Calculated properties

| crystal | symmetry | case | method | remark | result | measured |
|---|---|---|---|---|---|---|
| rhombohedral K2TaNbO6 (potassium tantalum niobium oxide) | R3m | +3% biaxial strain in the (0001) plane | PBE | doubtful | hole effective mass (harmonic mean over directions) 1.700 m_e | - |
| tetragonal CaMgF4 (calcium magnesium fluoride) | P4/mmm | - | LDA | - | volume 11 A^3/atom | - |
| tetragonal Mg-Zn-Sn compound Mg6ZnSn | P4/mmm | - | LDA | - | density of states within about 0.2 eV of the Fermi energy 0.392 states/eV per atom | - |
| rhombohedral Na2Cl3 (sodium chloride) | R-3c | - | PET-OMAD-S (machine-learned potential) | - | formation energy from the elements -1.2 eV per atom | - |
| Mg5SSe4 | I-4m2 | - | PET-OMAD-S (machine-learned potential) | - | Voigt–Reuss–Hill shear modulus 13.28 GPa; Hill-averaged Young's modulus 36.43 GPa; elastic tensor component C11 69.98 GPa; elastic tensor component C12 30.67 GPa; elastic tensor component C13 42.09 GPa; elastic tensor component C33 57.30 GPa | - |
| scheelite WSrO4 | I41/a | +3.6% uniaxial strain along [001] | GW (G0W0@PBE) | - | calculated electronic band gap 6.6 eV | - |
| hexagonal MoCoGe (molybdenum cobalt germanide) | P-62m | - | PBEsol | - | calculated electronic band gap 0.0 eV | - |
| rhombohedral HgGeSb2 | R3m | - | PBEsol | - | volume 32 A^3/atom | - |
| δ′-NbN | P63/mmc | started as NiAs type | PET-OMat-S (machine-learned potential) | - | elastic tensor component C44 198.2 GPa; energy per atom referenced to the P63/mmc structure 135.0 meV atom⁻¹; isotropic Poisson ratio (VRH) 0.252; polycrystalline longitudinal sound velocity 8.204 km/s; isotropic aggregate VS 4.726 km/s; Debye temperature (elastic) 699.8 K | NbN (hexagonal epsilon-NbN, P63/mmc): Poisson's ratio 0.272 (ceramic, 300 K, ultrasonic interferometry), longitudinal speed of sound 8.77 km/s (ceramic, 300 K, ultrasonic interferometry), transverse speed of sound 4.91 km/s (ceramic, 300 K, ultrasonic interferometry); NbN (phase not stated): Debye temperature 309 K |
| trigonal NiCoPI | P3m1 | - | LDA | doubtful | density of states within about 0.2 eV of the Fermi energy 0.665 states/eV per atom | - |
| Sn2Si3C4Ge | R3m | - | LDA | doubtful: it includes the strain energy of another functional's geometry | formation energy from the elements 0.3 eV per atom | - |
| BaAg2Se2 | P-3m1 | - | PBEsol | - | formation energy from the elements -0.9 eV per atom | - |